DFT results

When HfZr2N3 (P-3m1) is calculated with LDA, the heat of formation is -2.20 eV atom⁻¹.
When ordered Cd0.25Zn0.75S0.5Se0.5 (P3m1) is calculated with MACE-MPA-0+D3(BJ) (machine-learned potential), the heat of formation is -0.70 eV atom⁻¹.
We ran LDA on the Ta2TiC3(001) surface (Immm) (18.7 Å thick film) (remark: doubtful: it includes the strain energy of another functional's geometry) and found that its E_surf is 4.20 J m⁻².
When Zr_Hf in 1T-HfSe2 (P-3m1) (1-in-9 replacement) is calculated with PBE0@PBE, the computed largest gap near EF is 1.664 eV and the computed gap between the highest occupied and lowest unoccupied levels is 1.664 eV. In the lab, undoped HfSe2 (1T octahedral layered, P-3m1) shows a band gap of 1.13 eV.
We ran LAK on neutral V_Ru in TaRuN (P4/nmm) (24 atoms per supercell, pure elements as reference) (remark: doubtful: it includes the strain energy of another functional's geometry) and found that its E_f is 0.31 eV.
We ran PBEsol on a neutral Sr-on-Pd antisite in SrPd3O4 (Pm-3n) (32-atom cell, from the pure elements) and found that its E_f is -2.73 eV.
When a 2D form of Bi3SbSe3Te3 (Pm) (1-layer slab) is calculated with PBE+D3(BJ), the heat of formation is -0.18 eV atom⁻¹.
We ran PBE on the (010) surface of CoCuAl2 (Cmmm) (9.8 Å film) and found that its average DOS within approximately ±0.2 eV of the Fermi level is 0.776 states/eV per atom.
We ran PBE on the hexagonal GaP(10-10) surface (9.9 Å thick film) and found that its E_surf is 0.63 J m⁻². In experiments on GaP (F-43m), the surface energy is 2 J/m² (single crystal, (111) face, indentation bend fracture).
We ran HSE06 on ordered Ga0.5Al1.5O3 (R3) and found that its computed largest gap near EF is 7.109 eV and its computed gap between the highest occupied and lowest unoccupied levels is 7.109 eV. Experimentally, Ga0.5Al1.5O3 (alloy, R-3c) has a band gap of 7.88 eV (film, XPS energy-loss onset).
When the ordered Mg0.5Zn0.5Se(11-20) surface (P3m1) (6.2 Å thick film) is calculated with PET-OMat-S (machine-learned potential), the E_surf is 0.34 J m⁻².
When Cl_Se in ordered MgSe0.25Te0.75 (P-4m2) (1-in-4 replacement) is calculated with LAK (remark: doubtful), the total spin magnetic moment of the cell is 0.161 μB and the maximum site-projected spin moment is 0.005 μB.